DFT results

Compound  Symmetry  System  measured  Functional  Remark  Result
strontium gold bismuth oxide Sr2AuBiO6  C2/m  -  -  HSE  -  calculated smallest direct gap 3.079 eV
pyrite-type PtP2  -  -  -  MS-PBEl  -  energy of formation -0.72 eV/atom
Rb2NaInI4  P2/m  -0.75% biaxial strain in the (100) plane  -  GGA-PBEsol  -  energy relative to the unstrained cell 0.224 meV/atom; mean in-plane stress, positive in tension -0.114 GPa
titanium platinum tin silicide Ti4Pt4Sn3Si  Amm2  -  -  GGA-PBEsol  doubtful  mean electron mass 0.62 m_e
inverse spinel Cd2SnO4  Imma  -  Cd2SnO4 (Pbam): volume = 12.51 Å³/atom (diffraction)  r²SCAN  -  volume 14.0 Å³/atom
indium gallium nitride InGaN2  P-4m2  +1% equibiaxial strain in (100)  -  r²SCAN  -  energy relative to the unstrained cell 2.581 meV/atom; mean in-plane stress, positive in tension 3.240 GPa
cadmium mercury zinc telluride Cd2HgZnTe4  P-4m2  -  -  AM05  doubtful: the gap is so narrow that the bands may be inverted  hole mass (harmonic mean over directions) 0.074 m_e
SrCaMg4Zn2Sn2  Amm2  -  -  PET-MAD-S 1.6 (machine-learned potential)  -  energy of formation -0.37 eV/atom
cesium palladium fluoride Cs2PdF6  P-3m1  pressure: 20 GPa  -  r²SCAN  -  calculated smallest direct gap 2.909 eV
MoK2OF5  I4mm  -  -  optB88-vdW  -  largest spin moment on one atom 0.815 μB
intermetallic AgNi5  Pmmm  -  -  BEEF-vdW  -  energy of formation 0.13 eV/atom
intermetallic MgSc2Hf  Cmmm  -  -  vdW-DF-C09  -  volume 22.6 Å³/atom
Na2Cs2SeIBr  I4mm  -  -  r²SCAN  -  density 3.085 g/cm³; mean distance to the nearest neighbour 3.167 Å; lattice constant a 5.372 Å; lattice constant c 22.30 Å; mean distance from the Se site to its 6 nearest neighbours 3.020 Å
barium silver aluminum silicide BaAgAl2Si  Imm2  at the lattice parameters of BaMgAl2Si  -  HSE  -  density of states within about 0.2 eV of the Fermi level 0.252 states/eV per atom
scandium zinc bismuth oxide ScZn2BiO6  R3  -  -  GGA-PBEsol  -  elastic constant C33 218.2 GPa; elastic constant C44 59.42 GPa; Poisson's ratio (Hill average) 0.326; longitudinal speed of sound in a polycrystal 5.986 km/s; transverse speed of sound in a polycrystal 3.044 km/s; elastic Debye temperature 448.4 K
Sc2H2O2SeS  Pm  -  -  GGA-PBEsol  -  mean electron mass 1.80 m_e
intermetallic CeAg2Ga  Fm-3m  -  -  SevenNet-0 (machine-learned potential)  -  longitudinal speed of sound in a polycrystal 3.258 km/s; transverse speed of sound in a polycrystal 0.987 km/s; elastic Debye temperature 120.4 K
intermetallic Ag2AuCu2  Cm  -  -  rev-vdW-DF2  -  density of states within about 0.4 eV of the Fermi level 0.283 states/eV per atom
NbLa2AsO8  I-4m2  -  -  GGA-PBEsol  -  energy of formation -2.78 eV/atom
intermetallic Ta4W  R-3m  ε_[11-20] = -3%, uniaxial  -  HSE  -  volume 17.4 Å³/atom
AgGaSe2  P42/m  -  AgGaSe2 (I-42d): static permittivity = 9.05 (in the basal plane, 300 K, infrared)  r²SCAN  -  static permittivity 6.0
Ba6Se3Te2S  C2/m  -  -  AM05  doubtful  mean electron mass 0.42 m_e
TaTiSb  P4/nmm  -  -  r²SCAN  -  energy of formation -0.12 eV/atom
intermetallic TaAlCu4  F-43m  -  -  HSE  -  density of states within about 0.2 eV of the Fermi level 0.690 states/eV per atom; shear modulus (Hill average) 46.60 GPa; Young's modulus (Hill average) 127.0 GPa; elastic constant C11 193.4 GPa; elastic constant C12 135.6 GPa; elastic constant C44 64.17 GPa